Simulation summary

ZrSe2I2 in C2/m, +1% biaxial strain in the (001) plane by GW (G₀W₀@r2SCAN) => computed smallest direct gap 2.356 eV
Ag<sub>2</sub>NaAsSe<sub>4</sub> in I-4, constrained to the Ag<sub>2</sub>CuAsSe<sub>4</sub> lattice by HSEsol => computed smallest direct gap 1.357 eV
SrTe in P63/mmc, -1.2% uniaxial strain along [11-20] by revPBE0 => computed smallest direct gap 3.581 eV [lab value: unstrained SrTe (Fm-3m): smallest direct gap = 3.6 eV (optical spectroscopy)]
Zr<sub>2</sub>Pt<sub>2</sub>GaAs in I-42d by HSE06 hybrid DFT => computed smallest direct gap 1.491 eV
Na<sub>2</sub>MgCl<sub>4</sub> in Cmmm by evGW0@r2SCAN => computed smallest direct gap 8.717 eV
TiSi3C4 in P3m1 by DD-RSH-CAM => computed smallest direct gap 2.261 eV
HfPbK$_{2}$Te$_{4}$ in P2/m, at 2 GPa by BEEF-vdW => computed smallest direct gap 0.462 eV
rock-salt GaN in Fm-3m by MN12-SX => computed smallest direct gap 4.192 eV [lab value: GaN (2H, P63mc): band gap = 3.39 eV (direct)]
SrPbSO<sub>6</sub> in P312 by vdW-DF2 => computed smallest direct gap 1.038 eV
Cu<sub>2</sub>ZnI<sub>4</sub> in P-42m by DFT-LDA => computed smallest direct gap 1.432 eV [lab value: Cu2ZnI4 (I-42m): band gap = 3.1 eV (film, optical absorption)]
GaTaO<sub>4</sub> (gallium tantalate) in Cmmm, uniaxial strain ∥ [100]: +3%, transverse dimensions constant by HSE06 hybrid DFT => computed smallest direct gap 3.432 eV
TeBr<sub>3</sub> in Cm, pressurized to 1 GPa by optB88-vdW => computed smallest direct gap 1.641 eV